Calculated properties

Within DFT-r2SCAN, vanadium-site Ti in zircon-type bismuth orthovanadate (1 in 6) is found to have a cell parameter a of 7.271 angstrom, a length of lattice vector c of 6.469 angstrom, a mean distance between the dopant and its 4 nearest neighbours of 1.816 angstrom and a per-atom volume change ΔV/V<sub>0</sub> of -0.467 %. the Pt-Au-Ag compound PtAuAg<sub>2</sub> [No. 25] was studied in DFT-PBEsol, where its near-Fermi-level density of states (DOS, window half-width ≈ 0.2 eV) equals 0.351 states/eV per atom, its Fermi velocity averaged over the Fermi surface equals 8.088 10⁵ m/s, its G<sub>Hill</sub> equals 43.47 GPa, its VRH-averaged elastic modulus E equals 120.1 GPa, its VRH Poisson's ratio equals 0.381 and its polycrystalline longitudinal sound velocity equals 3.812 km/s. The (101) face of Ta-W compound Ta<sub>5</sub>W [No. 123] (12.4 Å film) was studied in WC (remark: doubtful: it includes the strain energy of another functional's geometry), where its surface energy σ equals 3.27 J/m². Within MACE-MPA-0 (machine-learned potential), CsMnVCl6 [P312] is found to have a K<sub>0</sub> of 17 GPa. A two-dimensional crystal of germanium(II) telluride (GeTe) was studied in DFT-HSE06, where its E<sub>vac</sub> − E<sub>CBM</sub> equals 3.31 eV. Within HISS, the (100) surface of Na2MgSnSe4 [I-4] (6.9 Å film) is found to have an E<sub>vac</sub> − E<sub>CBM</sub> of 3.57 eV. Within r2SCAN-L, niobium silicide (Nb<sub>3</sub>Si<sub>2</sub>) [No. 127] is found to have a near-Fermi-level density of states (DOS, window half-width ≈ 0.4 eV) of 0.578 states/eV per atom. Within DFT-PBEsol, MoAl [Fd-3m] is found to have a volume per atom of 14.7 Å³ per atom. Within DFT-r2SCAN, the (100) surface of Mg2HfGa5 [I4/mmm] (6.0 Å film) is found to have a work function φ of 4.05 eV. Within TM, O-site As (next to 5 Li and 1 Nb) in cation-ordered rocksalt trilithium niobate (1 in 16) is found to have a cell spin magnetic moment of 1 μB and a maximum spin magnetic moment on a single atom of 0.351 μB. Within rVV10, a neutral Mo-on-Se antisite (site 2 of 3) in WMoSSe3 [Pmm2] (48-atom cell) is found to have a cell spin magnetic moment of 2 μB and a maximum spin magnetic moment on a single atom of 1.591 μB. Ta substituting for W in Nb3WC4 [R-3m] (1 in 4) was studied in DFT-HSE06, where its near-Fermi-level density of states (DOS, window half-width ≈ 0.4 eV) equals 0.294 states/eV per atom. Within DFT-r2SCAN, the Ba-Pt-Ga compound BaPtGa [No. 129] is found to have a cell parameter a of 4.598 angstrom, a length of lattice vector c of 7.174 angstrom, a ρ of 8.805 g/cm³, a mean distance to the closest neighbouring atom of 2.852 angstrom and a shortest nearest-neighbor distance of 2.588 angstrom. Within HSEsol, Mg-site Cd in Mg-Y-Au compound MgYAu<sub>2</sub> [No. 194] (1 in 8) is found to have a near-Fermi-level density of states (DOS, window half-width ≈ 0.4 eV) of 0.440 states/eV per atom. Within DFT-r2SCAN, the (100) surface of Ag2Al2SSe3 [C2] (10.8 Å film) is found to have a surface energy σ of 0.77 J/m². Within DFT-HSE06, the (110) face of calcium squarate (CaC<sub>4</sub>O<sub>4</sub>) [No. 141] (9.7 Å film) is found to have a computed lowest direct bandgap of 5.005 eV. A neutral Cu interstitial in dicalcium plumbide (Ca<sub>2</sub>Pb) [No. 62] (24-atom cell, Pb-rich) was studied in DFT-HSE06 (remark: doubtful: it includes the strain energy of another functional's geometry), where its defect formation enthalpy ΔH<sub>f</sub> equals 1.38 eV. Within DFT-PBEsol, scandium telluride (ScTe<sub>2</sub>) [No. 71] is found to have a K<sub>0</sub> of 58 GPa. The (100) surface of HfCoSi3 [Cmmm] (7.6 Å film) was studied in DFT-PBEsol, where its work function φ equals 4.64 eV. Au substituting for Pd (site 3 of 4) in HfPd9Zn2 [P4/mmm] (1 in 18) was studied in DFT-r2SCAN, where its energy of substitution equals -0.10 eV. Experimentally, undoped GaTaO4 (P2/c) has a band gap of 4.61 eV (powder, diffuse reflectance). O-site N (next to 1 Ga and 2 Ta) in gallium orthotantalate (GaTaO<sub>4</sub>) [No. 65] (1 in 16) was studied in DD-r2SCANH, where its computed largest spacing between adjacent energy levels near the Fermi level equals 3.486 eV, its computed energy gap between occupied and unoccupied states equals 3.486 eV, its cell spin magnetic moment equals 1 μB and its maximum spin magnetic moment on a single atom equals 0.712 μB. The (010) face of copper phosphide (CuP<sub>4</sub>) [No. 14] (4.8 Å film) was studied in DFT-r2SCAN, where its surface energy σ equals 0.85 J/m². Within DFT (LDA), neutral Al on the Zn site in Mg-Zn-Al compound Mg<sub>5</sub>Zn<sub>4</sub>Al<sub>4</sub> [No. 2] (26-atom cell, from the pure elements) (remark: doubtful: it includes the strain energy of another functional's geometry) is found to have a defect formation enthalpy ΔH<sub>f</sub> of 0.34 eV. Within optB88-vdW, Pt3NiAl4 [P4/mmm] is found to have a volume per atom of 14.1 Å³ per atom. Within PET-OMat-S (machine-learned potential), Sn-site Al in Ni-Cu-Sn compound NiCuSn<sub>4</sub> [No. 123] (1 in 16) is found to have an energy of substitution of -0.16 eV. gadolinium copper oxide (Gd<sub>3</sub>CuO<sub>6</sub>) [No. 2] was studied in DFT-PBEsol, where its transverse wave speed c<sub>T</sub> in a polycrystalline solid equals 2.661 km/s and its Debye temperature from elastic constants equals 376.4 K. Within DFT-r2SCAN, gallium orthovanadate (GaVO<sub>4</sub>) [No. 63] (remark: doubtful) is found to have a CBM effective mass of 3.37 m_e. CdHg<sub>2</sub>SeTe<sub>2</sub> [No. 5] was studied in DFT-HSE06, where its harmonic mean of the directional hole effective masses equals 1.235 m_e. Within DFT-r2SCAN, Rb-site Ba (10-fold site) in Rb<sub>5</sub>CoTeO<sub>2</sub> [No. 123] (1 in 20) is found to have a cell parameter a of 5.702 angstrom, a length of lattice vector c of 9.065 angstrom, a mean distance between the dopant and its 2 nearest neighbours of 2.596 angstrom and a per-atom volume change ΔV/V<sub>0</sub> of -0.502 %. The (001) face of La-Pd-Ni-Cu compound La<sub>2</sub>PdNiCu [No. 11] (14.0 Å film) was studied in DFT-PBEsol, where its near-Fermi-level density of states (DOS, window half-width ≈ 0.2 eV) equals 0.680 states/eV per atom. Within r2SCAN-L, a neutral vacancy on the Sr sublattice (next to 3 Ca and 9 Sr) in ordered Sr<sub>0.375</sub>Ca<sub>0.625</sub> [No. 166] (32-atom cell) is found to have a near-Fermi-level density of states (DOS, window half-width ≈ 0.4 eV) of 1.218 states/eV per atom. The (100) face of Ti-Au compound Ti<sub>3</sub>Au<sub>4</sub> [No. 139] (5.0 Å film) was studied in DFT-PBEsol (remark: doubtful: the cell isn't fully relaxed), where its magnetic moment per atom equals 0.16 μB/atom.